First-principles data

Crystal & Space group & System & Functional & Result & observed \\
\hline
Ca$_{2}$Ni$_{5}$O$_{12}$ & P$\bar{1}$, no. 2 & - & DFT (PBEsol) & formation energy -1.3 eV/atom & - \\
K$_{2}$Mn$_{3}$S$_{4}$ & P2/c, no. 13 & - & DFT (PBE) & computed least direct gap 1.28 eV & - \\
VF$_{3}$ (vanadium(III) fluoride) & R$\bar{3}$c, no. 167 & - & r2SCAN+U+rVV10 & volume 12 Å³/atom & volume = 12.95 Å³/atom (diffraction) \\
Na2SrNiF6 & P21/c & - & DFT (r2SCAN) & volume 14 Å³/atom & - \\
BaAs$_{2}$ & Pc, no. 7 & - & hybrid DFT (HSE06) & computed least direct gap 0.94 eV & - \\
Pt$_{11}$In$_{5}$ & P2/m, no. 10 & - & DFT (r2SCAN) & volume 17 Å³/atom & - \\
Sc2Rh5SiB2 & P4/mbm & - & DFT (r2SCAN) & volume 13 Å³/atom & - \\
CsPbLaF$_{6}$ & P3, no. 143 & - & r2SCAN+rVV10 & volume 17 Å³/atom & - \\
Cs$_{2}$TiS$_{3}$ & Cmcm, no. 63 & - & DFT (PBE) & density 3.53 g/cm³; cohesive energy 4.06 eV/atom & - \\
TbH2Br & R-3m & - & r2SCAN+rVV10 & volume 16 Å³/atom & - \\
Mg(HF$_{2}$)$_{2}$ & P4/nbm, no. 125 & - & r2SCAN+rVV10 & density 2.86 g/cm³; energy above competing phases 73 meV/atom; cohesive energy 3.98 eV/atom & - \\
Ti$_{2}$NiP$_{2}$ & Pmn2$_{1}$, no. 31 & compare: mixture & BEEF-vdW against the same mixture & energy in BEEF-vdW above the mixture of its competing phases 52 meV per atom & - \\
CsCaCl$_{3}$ (cesium calcium chloride) & R$\bar{3}$c, no. 167 & - & GW (G₀W₀@r2SCAN) & computed band gap 8.6 eV & - \\
LiCrVO$_{4}$ & Imma, no. 74 & - & PBEsol+DMFT at 600 K, paramagnetic & largest instantaneous local moment along one axis by DMFT 3.05 μB; paramagnet's largest lasting local moment along one axis by DMFT 2.9 μB; gap of the paramagnet by DMFT 0.6 eV & - \\
La2ZnO4 & Cmce & - & hybrid DFT (HSE06) & computed band gap 3.3 eV & - \\
Rb2PdSe3S3 & Pm & - & r2SCAN+rVV10 & density 4.13 g/cm³; energy above competing phases 40 meV/atom; cohesive energy 3.23 eV/atom & - \\
NaAgTe & F$\bar{4}$3m, no. 216 & - & r2SCAN+rVV10 & computed band gap 1.0 eV & - \\
CsSnCl3 & R3m & - & G0W0 with the Wannier-Mott model (from r2SCAN) & energy of the lowest direct exciton by G0W0 and the Bethe-Salpeter equation 2.37 eV & - \\
MnRhO$_{3}$ & R$\bar{3}$, no. 148 & - & r2SCAN+U & density 6.44 g/cm³; energy above competing phases 43 meV/atom; states at Fermi level 0.34 per eV per atom & - \\
Sn$_{2}$B$_{2}$O$_{3}$Te$_{2}$ & P3, no. 143 & - & hybrid DFT (HSE06) & computed band gap 0.6 eV & - \\
Pb$_{4}$P$_{2}$S$_{9}$ & P1, no. 1 & - & a learned potential, which relaxed it where DFT didn't & volume, as a learned potential alone relaxes it 25.55 Å³ per atom; formation energy, as a learned potential alone relaxes it -0.376 eV per atom; energy above rivals, as a learned potential alone relaxes it 90 meV per atom & - \\
delafossite LaCuO$_{2}$ & - & - & r2SCAN+rVV10 & net magnetic moment 0.0 μB/atom & - \\
RbGaH$_{2}$ & Pnma, no. 62 & - & DFT (r2SCAN) & formation energy -0.3 eV/atom & - \\
BeB2O4 & P21 & - & DFT (PBE) & formation energy -2.4 eV/atom & - \\